Compound  Space group  Case  measured  Functional  Remark  Result
ZrMoN<sub>2</sub>  No. 123  -  -  PBE  -  density 8.011 g/cm³; mean distance to the nearest neighbour 2.229 Å; lattice constant a 3.153 Å; lattice constant c 4.487 Å; mean distance from the Zr site to its 6 nearest neighbours 2.234 Å
Be<sub>2</sub>SnSiN<sub>4</sub>  No. 121  -  -  LDA  -  density 4.890 g/cm³; mean distance to the nearest neighbour 1.791 Å
NaLaZr2O6  Fm-3m  -  -  r2SCAN  -  density 5.232 g/cm³; mean distance to the nearest neighbour 2.230 Å; lattice constant a 8.238 Å; shortest distance from Zr to another atom 2.059 Å
AuZnGaAs2  P2/m  -  -  PBE  -  density 7.727 g/cm³; mean distance to the nearest neighbour 2.676 Å; lattice constant a 4.041 Å; lattice constant b 4.009 Å; lattice constant c 6.564 Å; β of the conventional cell 103.1 °
YScFe<sub>4</sub>  No. 216  -1% biaxial strain in the (001) plane  -  PBEsol  -  density 7.023 g/cm³; mean distance to the nearest neighbour 2.580 Å; shortest distance from Fe to its first shell of neighbours 2.433 Å; longest distance from Fe to its first shell of neighbours 2.478 Å; strain normal to the (001) plane 1.048 %
double perovskite Ba<sub>2</sub>ZnMoO<sub>6</sub>  -  -  a = 8.103 Å  PBEsol  -  density 6.736 g/cm³; mean distance to the nearest neighbour 2.127 Å; lattice constant a 8.065 Å; mean distance from the Ba site to its 12 nearest neighbours 2.853 Å
MoWTe4  P-6m2  -  -  rev-vdW-DF2  -  density 8.609 g/cm³; mean distance to the nearest neighbour 2.734 Å; lattice constant a 3.535 Å; lattice constant c 14.09 Å; mean distance from the W site to its 6 nearest neighbours 2.737 Å
TaSbO<sub>5</sub>  No. 65  -  -  PBE  -  density 4.777 g/cm³; mean distance to the nearest neighbour 1.919 Å; lattice constant a 7.534 Å; lattice constant b 9.385 Å; lattice constant c 7.525 Å; mean distance from the Sb site to its 5 nearest neighbours 1.931 Å
Y<sub>7</sub>AlN<sub>8</sub>  No. 8  -  -  r2SCAN  -  density 4.832 g/cm³; mean distance to the nearest neighbour 2.159 Å; lattice constant a 9.900 Å; lattice constant b 7.832 Å; lattice constant c 8.362 Å; β of the conventional cell 126.2 °
Zn2SeTe  P-4m2  -  -  PBE  -  density 5.296 g/cm³; mean distance to the nearest neighbour 2.550 Å; lattice constant a 4.221 Å; lattice constant c 5.937 Å; mean distance from the Zn site to its 4 nearest neighbours 2.582 Å
As<sub>2</sub>S<sub>2</sub>Te  No. 109  -  -  PBE  -  density 3.740 g/cm³; mean distance to the nearest neighbour 2.318 Å; lattice constant a 8.171 Å; lattice constant c 9.086 Å; mean distance from the As site to its 4 nearest neighbours 2.604 Å
calcite-type ScBO3  R-3c  -  density = 3.45 g/cm³ (calcite type), a = 4.76, c = 15.3 Å (G0_1 type)  PBEsol  -  density 3.454 g/cm³; mean distance to the nearest neighbour 1.531 Å; lattice constant a 4.765 Å; lattice constant c 15.22 Å; mean distance from the Sc site to its 6 nearest neighbours 2.121 Å
tetradymite-type Sb<sub>2</sub>SeTe<sub>2</sub>  -  -  a = 4.188, c = 29.937 Å (tetradymite type)  PBE+D3(BJ)  -  density 6.462 g/cm³; mean distance to the nearest neighbour 2.987 Å; lattice constant a 4.189 Å; lattice constant c 29.31 Å; mean distance from the Sb site to its 6 nearest neighbours 2.990 Å
Cu3GeO4  Cm  -  -  rev-vdW-DF2  -  density 6.045 g/cm³; mean distance to the nearest neighbour 1.935 Å; lattice constant a 5.424 Å; lattice constant b 3.906 Å; lattice constant c 8.904 Å; β of the conventional cell 107.6 °
Li<sub>2</sub>MgTa<sub>2</sub>O<sub>7</sub>  No. 139  -  -  PBE  -  density 5.968 g/cm³; mean distance to the nearest neighbour 2.034 Å; lattice constant a 3.933 Å; lattice constant c 18.43 Å; mean distance from the Ta site to its 6 nearest neighbours 1.978 Å
Sc<sub>2</sub>SSe<sub>2</sub>  No. 187  -  -  PBE  -  density 3.656 g/cm³; mean distance to the nearest neighbour 2.625 Å; lattice constant a 4.121 Å; lattice constant c 8.644 Å; mean distance from the Sc site to its first shell of neighbours 2.690 Å
Pt<sub>5</sub>RuGe<sub>2</sub>Si  No. 6  -  -  PBE  -  density 14.86 g/cm³; mean distance to the nearest neighbour 2.444 Å; lattice constant a 6.413 Å; lattice constant b 3.759 Å; lattice constant c 6.476 Å; β of the conventional cell 116.6 °
lithium metaniobate  No. 62  -  LiNbO3 (R3c): density = 4.65 g/cm³ (congruent composition)  PBE  -  density 4.580 g/cm³; mean distance to the nearest neighbour 1.924 Å; lattice constant a 5.130 Å; lattice constant b 8.830 Å; lattice constant c 4.734 Å; shortest distance from Nb to another atom 1.876 Å
ScYN2  P4/mmm  -  -  PBEsol  -  density 5.236 g/cm³; mean distance to the nearest neighbour 2.337 Å; lattice constant a 3.314 Å; lattice constant c 4.674 Å; mean distance from the Y site to its 6 nearest neighbours 2.341 Å
KLaHfNbO6  F-43m  at 2.5 GPa  -  PBEsol  -  density 6.905 g/cm³; mean distance to the nearest neighbour 2.163 Å
ScBN<sub>2</sub>  No. 12  -  -  rev-vdW-DF2  -  density 3.782 g/cm³; mean distance to the nearest neighbour 1.651 Å; lattice constant a 11.18 Å; lattice constant b 2.696 Å; lattice constant c 5.429 Å; β of the conventional cell 116.0 °
InSc3Al2N6  P3m1  -  -  PBEsol  -  density 4.091 g/cm³; mean distance to the nearest neighbour 1.998 Å; lattice constant a 3.379 Å; lattice constant c 15.92 Å; mean distance from the Sc site to its 4 nearest neighbours 2.066 Å
ZrSeTe  No. 6  -  -  PBE+D3(BJ)  -  density 6.091 g/cm³; mean distance to the nearest neighbour 2.749 Å; lattice constant a 6.590 Å; lattice constant b 3.792 Å; lattice constant c 13.10 Å; β of the conventional cell 97.39 °
HfW<sub>3</sub>O<sub>8</sub>  No. 12  -  -  PBEsol  -  density 10.41 g/cm³; mean distance to the nearest neighbour 1.985 Å; lattice constant a 9.895 Å; lattice constant b 5.589 Å; lattice constant c 4.949 Å; β of the conventional cell 90.55 °
IrRh  P4/mmm  -  -  r2SCAN  -  density 17.48 g/cm³; mean distance to the nearest neighbour 2.704 Å
Al3NAs2  Imm2  -  -  r2SCAN  -  density 3.814 g/cm³; mean distance to the nearest neighbour 2.097 Å; lattice constant a 3.692 Å; lattice constant b 11.22 Å; lattice constant c 5.146 Å; mean distance from the Al site to its first shell of neighbours 1.988 Å
AgIO3  P63  -  AgIO3 (orthorhombic, Pca21): density = 5.89 g/cm³  PBEsol  -  density 5.804 g/cm³; mean distance to the nearest neighbour 1.962 Å; lattice constant a 5.829 Å; lattice constant c 5.498 Å; mean distance from the Ag site to its 6 nearest neighbours 2.452 Å
Mo<sub>3</sub>Pt  No. 221  -  -  PBEsol  -  density 13.26 g/cm³; mean distance to the nearest neighbour 2.775 Å; lattice constant a 3.925 Å; mean distance from the Pt site to its 12 nearest neighbours 2.775 Å
tricobalt nitride  No. 182  -  Co3N (hexagonal close-packed): density = 7.92 g/cm³  PBE  doubtful  density 8.146 g/cm³
Sc<sub>2</sub>AlBN<sub>4</sub>  No. 6  -  -  PBEsol  -  density 3.883 g/cm³; mean distance to the nearest neighbour 1.802 Å; lattice constant a 3.395 Å; lattice constant b 3.128 Å; lattice constant c 7.398 Å; β of the conventional cell 90.08 °
Ga2AlP3  I-4m2  -  -  PBE  -  density 3.439 g/cm³; mean distance to the nearest neighbour 2.382 Å; lattice constant a 3.896 Å; lattice constant c 16.50 Å; mean distance from the P site to its 4 nearest neighbours 2.384 Å
Mg4SnSiO8  F-43m  +1.5% biaxial strain in the (001) plane  -  PBE  -  density 4.056 g/cm³; mean distance to the nearest neighbour 1.890 Å; shortest distance from Sn to its first shell of neighbours 1.967 Å; longest distance from Sn to its first shell of neighbours 1.967 Å; strain normal to the (001) plane -1.406 %